DFT results

TlLiMg3O4 [Cm] / r2SCAN / volume 12.6 Å³ per atom
molybdenum trisulfide [Pbcn] / HSE06 (remark: doubtful: it relaxed to a cell whose proportions differ from the given one's by over 8%) / volume 26.7 Å³ per atom
ordered Ba0.75Sr0.25PtNi [Pmm2] / vdW-DF2 / volume 22.1 Å³ per atom
Mg6S2Te3Se [Cm] / HSE06 / volume 28.5 Å³ per atom
LuAgSeTe [R-3m] / PBEsol / volume 25.3 Å³ per atom
Nb5Cr [Cmmm], at a pressure of 10 GPa / PBEsol / volume 15.7 Å³ per atom
3R-WSe2 [R3m], +1% biaxial strain in the (0001) plane / LDA / volume 19.8 Å³ per atom; vs lab value: unstrained WSe2 (P63/mmc): volume 20.26 Å³/atom (diffraction)
NbPd [P4/mmm] / mBEEF / volume 15.8 Å³ per atom
Au2GeSe3 [Cc] / PBEsol / volume 23.6 Å³ per atom
Cu2Te2S [C2/m], (001) plane strained biaxially by -1.5% / vdW-DF-cx / volume 22.3 Å³ per atom
Ba2SiSe5 [Cm] / HISS / volume 30.8 Å³ per atom
ordered In0.2Al0.8P0.4Sb0.6 [R3m] / r2SCAN / volume 26.7 Å³ per atom
CoInSi [P21/m] / HSE06 / volume 15.2 Å³ per atom
LuAgF4 [P4/mmm] / WC / volume 13.7 Å³ per atom
MgScHf2N [P4/mmm] / r2SCAN+SOC / volume 17.7 Å³ per atom
Ga2Te2BrI [Cm] / PET-OMat-S+D3(BJ) (machine-learned potential) / volume 33.4 Å³ per atom
RbNiAsF6 [P3] / r2SCAN+rVV10 / volume 16.4 Å³ per atom
B7N4As3 [I-4m2] / GFN1-xTB (tight binding) / volume 8.8 Å³ per atom
Sr2HfSe4 [I4/mmm] / HSE06 / volume 29.3 Å³ per atom
LaPd5Al2 [I4/mmm] / PBEsol / volume 16.1 Å³ per atom
In4N3Sb [Pmm2] / PBEsol / volume 18.9 Å³ per atom
Mg2CdZnTe4 [P-4m2], +3% biaxial strain in the (110) plane / PBEsol / volume 32.8 Å³ per atom
BaSiN2 [Cmce] / MACE-MPA-0 (machine-learned potential) / volume 15.7 Å³ per atom; vs lab value: volume 15.09 Å³/atom (150 K, diffraction)
SrCaAuAs [F-43m] / PET-OMAD-S (machine-learned potential) / volume 24.7 Å³ per atom